Calculated properties

According to WC, orthorhombic RuFe [Cmmm] has a magnetic moment per atom of 1.6 μ_B/atom.
According to vdW-DF-cx, WMoSe4 [Pmma] (-2% biaxial strain in the (100) plane) has a calculated lowest direct bandgap of 1.001 eV. In the lab, unstrained WMoSe4 (alloy, P63/mmc) shows a smallest direct gap of 1.6 eV (80 K, reflectance).
According to SevenNet-l3i5 (machine-learned potential), AuCuSnBi [P3m1] (+2% biaxial strain in the (11-20) plane) has a ΔE vs. the undeformed cell of 3.660 meV/atom and an average of the two in-plane principal stresses (tension taken as positive) of 1.262 GPa.
According to DFT (PBE), orthorhombic HfZrO$_3$Te [Pmm2] (remark: doubtful: it relaxed to a cell whose proportions differ from the given one's by over 8%) has a CBM effective mass of 0.70 m_e.
At the PBE+U level, BaNi2Nb2O9 [Cmc21] shows a highest spin moment of any atom of 1.560 μ_B.
According to DFT (PBE), hexagonal AgPtAu$_2$ [P$\bar{6}$m2] has an average volume per atom of 17 Å³/atom.
According to DFT (PBEsol), Cs2AgYCl6 [Fm-3m] (-2% biaxial strain in the (001) plane) has an average volume per atom of 29 Å³/atom.
According to DFT-LDA, hexagonal Ba$_3$FeN$_3$ [P6$_3$/m] has a calculated bandgap energy of 0.0 eV.
At the HSE06@PBE level, monoclinic Ga$_5$P$_2$As$_2$Sb [Cm] (-4.5% biaxial strain in (001), no Poisson relaxation) shows a calculated bandgap energy of 1.1 eV.
According to r2SCAN meta-GGA, a two-dimensional crystal of VReSe$_2$S$_2$ has a calculated bandgap energy of 1.1 eV.
According to MACE-MPA-0 (machine-learned potential), trigonal MgCdZnSe$_3$ [P3m1] has a formation energy of -0.9 eV atom⁻¹.
At the PBEsol+D3(BJ) level, a two-dimensional crystal of Sn$_2$PNCl$_2$ shows a calculated lowest direct bandgap of 0.612 eV.
At the r2SCAN meta-GGA level, chalcopyrite MgSiN2 [I-42d] (-3.6% biaxial strain in the (001) plane) shows an average volume per atom of 10 Å³/atom.
At the DFT-LDA level, IrCo2PdSi4 [Pm] (remark: doubtful: it includes the strain energy of another functional's geometry) shows a formation energy of -0.7 eV atom⁻¹.
At the GFN1-xTB (tight binding) level, rhombohedral B$_5$N$_4$P [R3m] (-1.5% (0001) biaxial strain) shows a ΔE vs. the undeformed cell of 7.685 meV/atom and an average of the two in-plane principal stresses (tension taken as positive) of -11.74 GPa.
At the DFT (PBE) level, In2AlAsSb2 [P3m1] (remark: without LO-TO splitting) shows a maximum zone-center phonon frequency (no LO-TO splitting) of 333 cm⁻¹.
At the PET-OMat-S (machine-learned potential) level, InGa3N2As2 [Amm2] shows an incompressibility of 84 GPa.
According to r2SCAN meta-GGA, a two-dimensional crystal of ordered InTe$_{0.5}$Se$_{0.5}$ (+1.5% in-plane biaxial strain) has a mean nearest-neighbour (NN) spacing of 2.762 angstrom, a vertical height h between the lowest and highest atoms of 5.354 angstrom, a distance from selenium to the closest atom in its first coordination shell of 2.708 angstrom and a maximum first-shell Se–neighbour separation r$_{max}$ of 2.708 angstrom.
According to r2SCAN meta-GGA, hexagonal HfSSe [P$\bar{6}$m2] (P = 1 GPa) (remark: doubtful) has a DOS within ~0.2 eV of E$_F$ of 0.091 states/eV per atom.
At the DFT (PBE) level, trigonal Cd$_3$Se$_2$Te [P3m1] ([1$\bar{1}$00]–[11$\bar{2}$0] shear strain: +3.6%) (remark: doubtful: the gap is so narrow that the bands may be crossed or inverted) shows a calculated lowest direct bandgap of 0.048 eV.
At the DFT-LDA level, Ni2MgGe [Fm-3m] (on the lattice of Ni2MgSn) shows a DOS within ~0.2 eV of E$_F$ of 0.627 states/eV per atom, a ⟨v$_F$⟩ of 5.021 10⁵ m/s and a highest spin moment of any atom of 0.000 μ_B.
According to PET-OMAD-S (machine-learned potential), cubic CdPb$_3$Te$_4$ [Pm$\bar{3}$m] (+2.4% biaxial strain in (001), no Poisson relaxation) has a ΔE vs. the undeformed cell of 12.81 meV/atom and an average of the two in-plane principal stresses (tension taken as positive) of 2.462 GPa.
At the RPBE level, orthorhombic Zn$_4$STe$_2$Se [Pmm2] shows a formation energy of -0.5 eV atom⁻¹.
According to SCAN, ReWMo2O12 [I4mm] (-1.2% uniaxial strain along [001]) has a DOS within ~0.4 eV of E$_F$ of 0.136 states/eV per atom.
At the r2SCAN meta-GGA level, monoclinic Ni$_3$In$_2$Bi$_2$ [C2/m] (+4.5% (100) biaxial strain) shows a DOS within ~0.2 eV of E$_F$ of 0.567 states/eV per atom, a ΔE vs. the undeformed cell of 24.04 meV/atom and an average of the two in-plane principal stresses (tension taken as positive) of 3.829 GPa.
According to DFT-LDA, monoclinic Hf$_6$CN$_5$ [C2/m] has a DOS within ~0.4 eV of E$_F$ of 0.260 states/eV per atom.
At the GFN1-xTB (tight binding) level, 2H-WSSe [P6$_3$mc] (+2% (0001) biaxial strain) shows an average volume per atom of 18 Å³/atom.
According to PBE+D3(BJ), tetragonal magnesium metagermanate (MgGeO$_3$) [P4mm] has a lowest ω$_{opt}$(Γ) (< 0 if imaginary) of -64.43 cm⁻¹, a mean electronic dielectric constant ε$_∞$ of 3.724, an isotropically averaged refractive index n(λ → ∞) of 1.930 and a birefringence Δn (n$_e$ − n$_o$) of -0.060. When MgGeO3 (phase not stated) is measured, the refractive index is 1.755 (at 589 nm, middle principal value).
At the r2SCAN meta-GGA level, a two-dimensional crystal of tin monoxide (SnO) shows a CBM effective mass of 0.97 m_e.
According to PBE+D3, LiBiSe2 [P4mm] (remark: doubtful: it includes the strain energy of another functional's geometry) has a formation energy of -0.7 eV atom⁻¹.
At the DFT (PBEsol) level, orthorhombic Ca$_3$SiSe [Imma] (-3% (001) biaxial strain) shows a ΔE vs. the undeformed cell of 7.602 meV/atom and an average of the two in-plane principal stresses (tension taken as positive) of -1.421 GPa.
According to DFT-LDA, rhombohedral SrMgCl$_4$ [R$\bar{3}$m] (remark: doubtful) has a direction-averaged hole mass m$_h$ (harmonic mean) of 1.510 m_e.